Simulation summary

1. NiCu in C2/m: PBEsol separation of the closest pair of atoms 2.431 Å
2. ditantalum pentoxide in C2/m, P on the O site (site 1 of 3), doped with 20% phosphorus: PBEsol (remark: doubtful) cell spin magnetic moment 0.265 μB, maximum local spin moment 0.098 μB
3. Y$_{2}$TaNbO$_{8}$ in C2, neutral H in an interstitial position, supercell of 24 atoms: AM05 calculated widest band gap in the vicinity of the Fermi level 3.359 eV, calculated HOMO-LUMO gap 0.092 eV
4. MgZnO$_{2}$ in Cmmm, (010) surface, 11.6 Å thick: LDA γ$_{surf}$ 3.49 J/m²
5. γ-trigermanium tetranitride: GLLB-SC conduction-band effective mass 0.21 m_e
6. monoclinic gallium monotelluride in C2/m: SevenNet-l3i5+D3(BJ) (machine-learned potential) average volume per atom 28.9 Å3/atom [experiment: volume 29.94 Å³/atom (diffraction)]
7. Hg$_{4}$Zn$_{4}$S$_{7}$Se in P3m1, Bi on the S site (site 4 of 7), doped with 4.76% bismuth: BLYP+D3(BJ) (remark: doubtful: the moment doesn't fit the electron count, so bands are partly filled on this k-mesh) cell spin magnetic moment 0.776 μB, maximum local spin moment 0.298 μB
8. platinum digermanide in Pnnm, (001) surface, 11.7 Å thick: SevenNet-l3i5 (machine-learned potential) γ$_{surf}$ 0.87 J/m²
9. aluminium: PET-OMat-S (machine-learned potential) G$_{H}$ 26.90 GPa, Young's modulus (Voigt–Reuss–Hill average) 72.19 GPa, elastic modulus C$_{11}$ 104.8 GPa, elastic modulus C$_{12}$ 61.78 GPa, elastic modulus C$_{44}$ 31.21 GPa, isotropic Poisson ratio (VRH) 0.342 [experiment: shear modulus 25 GPa (approximate), Young's modulus 68.9 GPa (fcc, 298 K), C11 106.8 GPa (fcc, 298 K), C12 60.41 GPa (single crystal, 300 K), C44 28.5 GPa (fcc), Poisson's ratio 0.34 (face-centered cubic)]
10. Ti$_{3}$Pd$_{5}$ in P4/mmm: PET-OMAD-S (machine-learned potential) average volume per atom 15.0 Å3/atom
11. Pb2ZrTiO6 in Amm2, (010) surface, 4.0 Å film: PBEsol E$_{vac}$ − E$_{CBM}$ 3.67 eV
12. MnO2 in P42nm, N substituting for O, 1 in 24: r2SCAN (remark: doubtful) cell spin magnetic moment 1 μB, maximum local spin moment 2.415 μB
13. gallium monophosphide: PBEsol average volume per atom 20.1 Å3/atom [experiment: volume 20.24 Å³/atom (diffraction)]
14. YTaBr$_{7}$Cl in P1: PET-OMat-S+D3(BJ) (machine-learned potential) heat of formation -1.60 eV atom⁻¹
15. LaMg4Si3 in P4/mmm, neutral H interstitial, 32-atom cell, from the pure elements: PBEsol formation energy -0.07 eV
16. Mg$_{2}$ZnO$_{3}$ in P$\bar{3}$m1, (10$\bar{1}$0) surface, 5.2 Å thick: CHGNet 0.3.0 (machine-learned potential) γ$_{surf}$ 1.89 J/m²
17. NiCuAl$_{3}$ in P3m1, Co on the Ni site, doped with 25% cobalt: PBEsol density of states N(E) averaged over approximately E$_{F}$ ± 0.4 eV 0.241 states/eV per atom
18. TaNbAl6 in C2/m, (010) surface, 7.7 Å film: PBEsol density of states N(E) averaged over approximately E$_{F}$ ± 0.2 eV 0.574 states/eV per atom
19. TaCo$_{3}$, (0001)-oriented film, ca. 10 Å thick: PBE magnetic moment 0.54 Bohr magnetons per atom
20. GaAl$_{3}$O$_{6}$ in R3, Sn on the Al site (site 2 of 3), doped with 8.33% tin: LDA (remark: doubtful: the moment doesn't fit the electron count, so bands are partly filled on this k-mesh) cell spin magnetic moment 0.855 μB, maximum local spin moment 0.228 μB
21. GeCrTe$_{3}$ in R$\bar{3}$: LDA maximum local spin moment 3.426 μB [experiment: ordered moment 3 μB (layered van der Waals crystal, ferromagnetic, single crystal, for Cr, 10 K, magnetization)]
22. RuNi, (100)-oriented film, ~8 Å slab cut parallel to the {111} planes of the cubic parent structure: PBE work function 5.15 eV
23. magnesium metavanadate in C2/m, neutral Mg-on-vanadium antisite, supercell of 27 atoms: PBE maximum local spin moment 0.967 μB
24. CuZr$_{2}$ in C2/m: PBEsol average volume per atom 18.8 Å3/atom [experiment: CuZr2 (I4/mmm): volume 19.33 Å³/atom (diffraction)]